Simulation summary

compound & space group & case & theory & calculated energy band gap [eV] & observed \\
\hline
LiSr₂AgO₄ & No. 123 & -3% uniaxial deformation along [001] & HSEsol & 2.43 & - \\
ZrPdSn & No. 186 & - & r2SCAN+rVV10 & 0.00 & - \\
Pb2Ge3 & R3m & on the lattice of Sn2Ge3 & HSE06 hybrid DFT & 0.00 & - \\
Pb₃Sn₂S₄Se & No. 160 & under biaxial strain of -1.6% in the (0001) plane & HISS & 0.15 & - \\
Ca₂AuAl₇ & No. 115 & - & HSE06 hybrid DFT & 0.00 & - \\
CaTlO₆Cl & No. 149 & - & HSE06 hybrid DFT & 2.53 & - \\
ordered CaS₀.₇₅Se₀.₂₅ & No. 221 & - & HISS+SOC & 3.69 & - \\
Al₄SnAs₂Se & No. 121 & - & r2SCAN0 & 2.26 & - \\
Pt₂Cu & No. 15 & - & rev-vdW-DF2 & 0.00 & - \\
Cd2P2O7 & C2/m & - & evGW@r2SCAN & 6.43 & - \\
Al5C3N & P63mc & +1% biaxial strain in the (0001) plane & r2SCAN meta-GGA & 1.16 & unstrained Al5C3N (alloy, P63/mmc): band gap 2.2 eV \\
Cu2InAlS4 & I-42m & - & r2SCAN+D3(BJ)-ATM & 0.94 & - \\
NiSnF₆ & No. 148 & -2% uniaxial deformation along [0001] & HSE06 hybrid DFT & 5.37 & - \\
HfSnGe2O8 & Pmmm & - & AM05 & 1.40 & - \\
AgCuIn & No. 107 & - & TM & 0.00 & - \\
NaZnIrH₆ & No. 216 & - & HSE06 hybrid DFT & 4.30 & - \\
Be₃Hg₂ZnS₆ & No. 156 & under biaxial strain of -1.2% in the (0001) plane & TASK & 0.88 & - \\
ZnGa₂SnN₄ & No. 121 & - & SCAN+rVV10 & 0.99 & - \\
rutile GeO₂ & No. 136 & - & SCAN0 & 4.90 & band gap 4.68 eV (rutile) \\
Ga₄As₃Bi & No. 215 & - & DFT-LDA & 0.00 & - \\
Pt2CuAl5 & Pm & on the lattice of Ni2CuAl5 & GGA-PBEsol & 0.00 & - \\
ZnSiN2 & I-42d & - & PBEsol+D3(BJ) & 3.23 & - \\
TlHfS₂Cl & No. 11 & +3% uniaxial deformation along [010] & evGW@r2SCAN & 3.02 & - \\
ZnAlAsS & No. 160 & under biaxial strain of -2.4% in the (0001) plane & LC-ωPBE & 6.96 & - \\
Ag₂PSe₄ & No. 121 & - & HSE06 hybrid DFT & 0.00 & - \\
Sc₂MoZn & No. 123 & - & HISS & 0.00 & - \\
Fe₄Co₂Al₃Si₃ & No. 44 & - & HSE06 hybrid DFT & 0.00 & - \\
FrRb₂Ag₃As₂ & No. 166 & - & GGA-PBEsol & 1.16 & - \\
beta-GaN & - & under biaxial strain of -1% in the (110) plane & PBEsol+D3 & 1.66 & unstrained GaN (zincblende, F-43m): band gap 3.3 eV (low temperature) \\
Al₄CO₄ & No. 36 & +1% uniaxial deformation along [010] & HSE06 hybrid DFT & 5.22 & - \\
ordered Hf₀.₂₅Zr₀.₇₅S₂ & No. 6 & - & evGW0@PBEsol & 1.85 & - \\
AgAuS & No. 11 & - & DD-RSH-CAM & 1.98 & - \\